{"compound": "NbS3-I", "space_group": "P-1", "system": "neutral Nb vacancy", "method": "r2SCAN+rVV10", "change of the net moment by a vacancy [μB]": 1}
{"compound": "NaCaMnV2(PO4)3", "space_group": "C2/c", "system": "neutral manganese-site vacancy (v_{Mn}), μ_Mn at the Mn-rich limit", "method": "r2SCAN+U", "formation energy [eV]": 1.0}
{"compound": "LaCoAl", "space_group": "Pnma", "system": "(101) surface", "method": "r2SCAN", "work function [eV]": 2.6}
{"compound": "Ge7SbTe6", "space_group": "R-3", "method": "r2SCAN+rVV10", "density [g/cm³]": 5.87, "energy above competing phases [meV/atom]": 35, "cohesive energy [eV/atom]": 3.32, "states at Fermi level [per eV per atom]": 0.11}
{"compound": "PbSi9O20", "space_group": "I-4", "method": "r2SCAN", "magnetic moment [μB/atom]": 0.0}
{"compound": "MgInF5", "space_group": "P-1", "method": "r2SCAN", "magnetic moment [μB/atom]": 0.0}
{"compound": "In2Ti2Mo2N3", "space_group": "R-3m", "method": "r2SCAN", "volume [Å³/atom]": 13}
{"compound": "BaAgP", "space_group": "P6_3/mmc", "method": "r2SCAN", "bulk modulus [GPa]": 56}
{"compound": "Li18Be8O17", "space_group": "C2", "method": "r2SCAN", "formation energy [eV/atom]": -2.3}
{"compound": "α-PbO2-type GeO2", "space_group": "Pbcn", "experiment": "GeO2 (phase not stated): density 4.228 g/cm³ (298 K), cohesive energy 5.01 eV per atom (heats of formation)", "method": "r2SCAN", "density [g/cm³]": 6.35, "energy above competing phases [meV/atom]": 36, "cohesive energy [eV/atom]": 4.97}
{"compound": "Nb4CoGa", "space_group": "P4/mcc", "system": "(001) face, spin polarization neglected", "method": "r2SCAN", "surface energy [J/m2]": 2.6}
{"compound": "YPd2Al3", "space_group": "P6/mmm", "method": "r2SCAN", "theoretical band gap [eV]": 0.0}
{"compound": "B33 HfPt", "space_group": "Cmcm", "system": "(110) face", "method": "r2SCAN", "surface energy [J/m2]": 2.0}
{"compound": "Bi23MoSbAs7Te24", "space_group": "Cm", "method": "r2SCAN+rVV10", "density [g/cm³]": 7.59, "energy above competing phases [meV/atom]": 100, "cohesive energy [eV/atom]": 2.78}
{"compound": "NiMo3F20", "space_group": "P-1", "method": "r2SCAN+U+rVV10", "shear modulus [GPa]": 12, "Young's modulus [GPa]": 29}
{"compound": "strontium telluride", "space_group": "P6_3/mmc", "experiment": "SrTe (Fm-3m): smallest direct gap 3.6 eV (optical spectroscopy)", "method": "r2SCAN+rVV10", "theoretical least direct gap [eV]": 2.62}